First-principles data

PBE predicts that C2NbTa(11-20) surface [P-6m2, #187] (3.7 Å film) has an average nearest-neighbor distance of 2.065 angstrom, a slab thickness between the outermost nuclei of 2.909 angstrom and a separation of the closest pair of atoms of 2.009 angstrom.

PBE+D3(BJ) predicts that In2SSe [Cm, #8] has a unit cell dimension a of 6.857 angstrom, a unit-cell edge length b of 3.959 angstrom, a c-axis length of 8.476 angstrom, a theoretical density of 5.106 g/cm³, an average nearest-neighbor distance of 2.598 angstrom and an average bond length from S to its 3 closest atoms of 2.555 angstrom.

PBE gives gamma-dicobalt silicate a V/N of 9.7 Å3/atom. In the lab, Co2SiO4 (Pnma) shows a volume of 10.56 Å³/atom (300 K, diffraction).

PBEsol predicts that a neutral Al-on-Ga antisite defect (site 1 of 2) in AlGa2InSb4 [R3m, #160] (32-atom cell, from the pure elements) has a defect formation energy of 0.02 eV.

LDA gives a sheet of In2Ga4Se3S3 [Cm] (2 layers) (remark: doubtful) an IP of 6.01 eV.

PBE predicts that a neutral Cd self-interstitial in Cd5Hg2SeTe6 [Imm2, #44] (28-atom cell) has a calculated electronic gap between occupied and empty levels of 0.129 eV and a calculated maximum gap around the Fermi energy of 0.253 eV.

PBE+D3 predicts that 1T-SSeSn has a directionally averaged hole effective mass (harmonic mean) of 0.659 m_e.

PBEsol gives CoPd3Si8 [Pmmm, #47] a D(E) averaged from about 0.4 eV below to about 0.4 eV above E_F of 0.259 states/eV per atom.